Computed values

Calculations on a two-dimensional (2D) nanosheet of monoclinic In2SeS [Pm] (1 layer thick) with HSE06@PBE yield an ionisation energy of 6.60 eV.
Calculations on a (11-20)-oriented trigonal Mg2SSe surface [P3m1] (8.3 Å thick film) with HSE06@PBE yield an ionisation energy of 7.05 eV.
Calculations on a sheet of Bi2In2As3Br3 with DFT-r2SCAN (remark: doubtful) yield an ionisation energy of 5.65 eV.
With HSE06@PBE, we obtain for a (100)-oriented α-cristobalite-like carbon dioxide surface (8.2 Å thick film) an ionisation energy of 10.78 eV.
With DFT-HSE06, we obtain for a two-dimensional (2D) nanosheet of orthorhombic stannous selenide [Pnma] (2-layer stack) an ionisation energy of 4.66 eV. In experiments on SnSe (orthorhombic (GeS-type, Pnma)), the ionisation energy is 4.92 eV ((100) face, XPS secondary cut-off).
Calculations on a (11-20)-oriented alpha-lithium metagallate surface (7.2 Å thick film) with DFT (LDA) yield an ionisation energy of 6.08 eV.
Calculations on a (11-20)-oriented trigonal AlCu2InO4 surface [P-3m1] (6.2 Å thick film) with DFT-HSE06 yield an ionisation energy of 5.45 eV.
With DFT (LDA), we obtain for a two-dimensional (2D) nanosheet of rhombohedral cadmium dichloride (CdCl2) [R-3m] (1 layer thick) an ionisation energy of 8.15 eV.
With HSE06@PBE, we obtain for a (010)-oriented monoclinic Al4As3Sb surface [Cm] (10.3 Å thick film) an ionisation energy of 5.53 eV.
With DFT-r2SCAN, we obtain for a two-dimensional (2D) nanosheet of Mo4TeS3Se4 (remark: doubtful) an ionisation energy of 5.38 eV.
Calculations on a (100)-oriented orthorhombic GeSiO4 surface [Cmmm] (12.3 Å thick film) with DFT-r2SCAN yield an ionisation energy of 8.42 eV.
Calculations on a (010)-oriented orthorhombic AgTlTe surface [Pnma] (9.9 Å thick film) with DFT-r2SCAN (remark: doubtful: the cells may differ in a second way, such as a distortion that only some of them made, so their differences needn't come from the stated change) yield an ionisation energy of 4.90 eV.
Calculations on a (0001)-oriented alpha-gallium sesquioxide surface [R-3c] (9.0 Å thick film) with DFT-PBEsol yield an ionisation energy of 6.94 eV.
With DFT-PBE, we obtain for a (001)-oriented surface of lime (CaO) (9.7 Å thick film) an ionisation energy of 4.04 eV.
With DFT (LDA), we obtain for a two-dimensional (2D) nanosheet of trigonal ZrSSe [P3m1] (5-layer stack) (remark: doubtful) an ionisation energy of 5.99 eV.
With PBE+D3(BJ), we obtain for a two-dimensional (2D) nanosheet of 3R-moly disulfide [R3m] (4-layer stack) (remark: doubtful) an ionisation energy of 5.06 eV. Experiment gives MoS2 (2H monolayer, P63/mmc) an ionisation energy of 6.02 eV (monolayer, UPS).
Calculations on a (100)-oriented surface of orthorhombic copper silver sulfide (AgCuS) [Cmcm] (3.9 Å thick film) with DFT-PBEsol yield an ionisation energy of 5.40 eV.
With DFT-PBEsol, we obtain for a (11-20)-oriented rhombohedral CdHgZn3S5 surface [R3m] (7.8 Å thick film) an ionisation energy of 5.96 eV.
With PBE+D3(BJ), we obtain for a (010)-oriented orthorhombic Zn2SSe surface [Pmc2_1] (6.7 Å thick film) an ionisation energy of 5.61 eV.
With LAK, we obtain for a two-dimensional (2D) nanosheet of 1T-hafnium(IV) sulfide (3-layer stack) an ionisation energy of 6.84 eV.
With HSE06@PBE, we obtain for a (11-20)-oriented rhombohedral CsRbH2 surface [R-3m] (4.4 Å thick film) an ionisation energy of 3.92 eV.
Calculations on the (010) surface of MgSiSb2 [Pna21] (9.0 Å film) with HSE06@PBE yield an ionisation energy of 5.24 eV.
Calculations on a (11-20)-oriented surface of hexagonal lanthanum copper oxysulfide (LaCuOS) [P-6m2] (8.0 Å thick film) with SCAN yield an ionisation energy of 3.44 eV.
Calculations on a (001)-oriented surface of monoclinic zinc tin trioxide (ZnSnO3) [C2/m] (5.9 Å thick film) with HSE06@PBE yield an ionisation energy of 8.97 eV.